Task: estimate the r2SCAN+D3(BJ) result for tetragonal MgCd2ZnSe4 in I-4, tetragonal.
Answer: ε_∞ (isotropic average) 5.765 and mean long-wavelength refractive index 2.401

Task: estimate the DFT (PBEsol) result for tetragonal Mg2TeSe in P-4m2, tetragonal.
Answer: ε_∞ (isotropic average) 5.287 and mean long-wavelength refractive index 2.299

Task: estimate the DFT (PBEsol) result for tetragonal La2SOTe in I-4m2, tetragonal.
Answer: ε_∞ (isotropic average) 8.269 and mean long-wavelength refractive index 2.876

Task: estimate the DFT (LDA) result for tetragonal BaPbTi2O6 in I4mm, tetragonal.
Answer: ε_∞ (isotropic average) 7.096 and mean long-wavelength refractive index 2.664

Q: What does DFT (PBE) give for monoclinic SnGe3F8 in C2, monoclinic?
A: The ε_∞ (isotropic average) is 2.890 and the mean long-wavelength refractive index is 1.700.

Q: What does DFT (r2SCAN) give for thenardite (sodium sulfate) in Fddd, orthorhombic?
A: The ε_∞ (isotropic average) is 2.190 and the mean long-wavelength refractive index is 1.480.
Experimentally, Na2SO4 (Fddd) has a refractive index of 1.484 (orthorhombic).

Q: What does DFT (r2SCAN) give for monoclinic Sc3InGa2N6 in Cm, monoclinic?
A: The ε_∞ (isotropic average) is 8.377 and the mean long-wavelength refractive index is 2.894.

Q: What does DFT (PBEsol) give for cubic Na4H3F in Pm-3m, cubic?
A: The ε_∞ (isotropic average) is 2.788, the mean long-wavelength refractive index is 1.670 and the n_e − n_o is 0.000.

Task: estimate the DFT (PBEsol) result for monoclinic Ga2AlIn3P4As2 in Cm, monoclinic (remark: doubtful).
Answer: ε_∞ (isotropic average) 11.67 and mean long-wavelength refractive index 3.416

Q: What does DFT (PBEsol) give for Li8SO3 in Pm-3m?
A: The ε_∞ (isotropic average) is 3.342.

Task: estimate the DFT (PBEsol) result for rhombohedral lithium niobate in R3c, rhombohedral.
Answer: ε_∞ (isotropic average) 5.484, mean long-wavelength refractive index 2.342 and n_e − n_o -0.036
In experiments on it, the electronic permittivity is 4.5 (single crystal, at 1060 nm, square of refractive index at 1.06 um), the refractive index is 2.2 (at 1550 nm) and the size of the birefringence is 0.09 (single crystal, at 589 nm).

Task: estimate the r2SCAN+D3(BJ) result for monoclinic HfZr2Si3N8 in Pm, monoclinic.
Answer: ε_∞ (isotropic average) 5.728 and mean long-wavelength refractive index 2.393

Task: estimate the DFT (PBEsol) result for cubic Y4MgZnS8 in F-43m, cubic (remark: doubtful).
Answer: ε_∞ (isotropic average) 6.171 and mean long-wavelength refractive index 2.484

Q: What does DFT (PBEsol) give for cubic Ba4SO3 in Pm-3m, cubic?
A: The ε_∞ (isotropic average) is 4.656, the mean long-wavelength refractive index is 2.158 and the n_e − n_o is 0.000.

Task: estimate the DFT (PBE) result for tetragonal silver aluminum telluride in I-42d, tetragonal (remark: doubtful).
Answer: ε_∞ (isotropic average) 8.854 and mean long-wavelength refractive index 2.976

Q: What does DFT (PBEsol) give for SnSi3O8 in C2/m?
A: The ε_∞ (isotropic average) is 3.753 and the mean long-wavelength refractive index is 1.937.

Task: estimate the DFT (PBEsol) result for tetragonal K2TaNbO6 in I4mm, tetragonal.
Answer: ε_∞ (isotropic average) 5.744 and mean long-wavelength refractive index 2.397
When KTa0.5Nb0.5O3 (alloy) is measured, the refractive index is 2.275 (film, at 488 nm).

Q: What does DFT (PBEsol) give for rhombohedral yttrium orthoaluminate in R32, rhombohedral?
A: The ε_∞ (isotropic average) is 3.967 and the mean long-wavelength refractive index is 1.992.
Measurements on YAlO3 (orthorhombic distorted perovskite (Pbnm), Pnma) find an electronic permittivity of 3.677 (single crystal, along a, 300 K, spectroscopic ellipsometry). Measurements on YAlO3 (perovskite) find a refractive index of 1.94 (emission peak 347 nm).

Task: estimate the DFT (PBE) result for Al4PSb3 in Cm (remark: doubtful).
Answer: ε_∞ (isotropic average) 11.42 and mean long-wavelength refractive index 3.380

Q: What does DFT (PBEsol) give for tetragonal CsLiCl2 in P4/nmm, tetragonal?
A: The ε_∞ (isotropic average) is 2.753, the mean long-wavelength refractive index is 1.659 and the n_e − n_o is -0.023.

Task: estimate the DFT (PBEsol) result for rhombohedral K3Au3Sb2 in R-3m, rhombohedral (remark: doubtful).
Answer: ε_∞ (isotropic average) 11.94 and mean long-wavelength refractive index 3.455

Q: What does DFT (PBEsol) give for rhombohedral CsPt2Se3 in R-3m, rhombohedral (remark: doubtful)?
A: The ε_∞ (isotropic average) is 9.593 and the mean long-wavelength refractive index is 3.097.

Q: What does DFT (LDA) give for ScInSi2O7 in C2?
A: The ε_∞ (isotropic average) is 3.530.

Task: estimate the DFT (PBE) result for trigonal InAl2P2As in P3m1, trigonal.
Answer: ε_∞ (isotropic average) 9.279

Q: What does DFT (r2SCAN) give for rhombohedral scandium fluoride in R-3c, rhombohedral?
A: The ε_∞ (isotropic average) is 2.124, the mean long-wavelength refractive index is 1.457 and the n_e − n_o is 0.000.
In the lab, ScF3 (Pm-3m) shows a refractive index of 1.401 (at 589 nm, only one index listed).

Task: estimate the DFT (r2SCAN) result for monoclinic GaIn2B5N8 in Pm, monoclinic (remark: doubtful).
Answer: ε_∞ (isotropic average) 5.639 and mean long-wavelength refractive index 2.375

Task: estimate the DFT (PBE) result for sulvanite copper niobium selenide in P-43m, cubic.
Answer: ε_∞ (isotropic average) 7.320, mean long-wavelength refractive index 2.705 and n_e − n_o 0.000

Q: What does DFT (PBE) give for cubic Mg3ZnO4 in Pm-3m, cubic?
A: The ε_∞ (isotropic average) is 3.725, the mean long-wavelength refractive index is 1.930 and the n_e − n_o is 0.000.

Q: What does PBE+D3(BJ) give for vacancy-ordered double perovskite rubidium hexabromotellurate in Fm-3m, cubic?
A: The ε_∞ (isotropic average) is 3.738, the mean long-wavelength refractive index is 1.933 and the n_e − n_o is 0.000.

Task: estimate the DFT (PBEsol) result for La2BrCl5 in Pm.
Answer: ε_∞ (isotropic average) 4.051 and mean long-wavelength refractive index 2.013

Task: estimate the DFT (LDA) result for cubic BST50 in Fm-3m, cubic.
Answer: ε_∞ (isotropic average) 6.586, mean long-wavelength refractive index 2.566 and n_e − n_o 0.000
When Ba0.5Sr0.5TiO3 (alloy, Pm-3m) is measured, the electronic permittivity is 5.48 (298 K, square of refractive index, film deposited at 50% OMR, refractive index squared) and the refractive index is 2.37 (film, at 600 nm, 298 K).

Q: What does DFT (PBEsol) give for orthorhombic KAgAlF5 in Pmmm, orthorhombic?
A: The ε_∞ (isotropic average) is 2.196 and the mean long-wavelength refractive index is 1.482.